In the lab, bulk Zn2NCl (Pna21) shows a band gap of 3.21 eV. Calculations on a sheet of Zn₂NCl in R3m (2-layer) with optB88-vdW yield a calculated band gap of 0.00 eV.
With PBE, we obtain for the wurtzite AlN (10-10) surface (t_film = 13.6 Å) a surface energy of 2.13 J/m².
With PET-OMat-S (machine-learned potential), we obtain for the Ce₂ZrO₆ (10-10) surface in P-3m1 (t_film = 13.0 Å) a surface energy of 1.18 J/m².
With vdW-DF-C09, we obtain for the (10-10) surface of Ga5AlN6 in P31m (9.5 Å film) an electron affinity of 3.87 eV.
With PBE, we obtain for the antifluorite Na₂Se (110) surface (t_film = 19.3 Å) a surface energy of 0.34 J/m².
Calculations on the ordered In₀.₅Al₀.₅P₀.₅As₀.₅ (11-20) surface in R3m (t_film = 6.2 Å) with HSE06@PBE yield an ionization potential of 5.66 eV.
Calculations on a Bi dopant on a Pb site (Bi_Pb) (next to 6 Mg and 6 Pb) in MgPb₂ in P-6m2 (substituted fraction x = 1/16) with PBEsol yield a lattice constant a of 3.494 Å, a lattice constant c of 15.56 Å, a mean distance from the doped site to its 12 nearest neighbours of 3.351 Å and a change in volume per atom of 0.229 %.
With PET-OMat-S (machine-learned potential), we obtain for Ca₂Si₂As₂PBr₃ in Cm a volume of 27.8 Å³ per atom.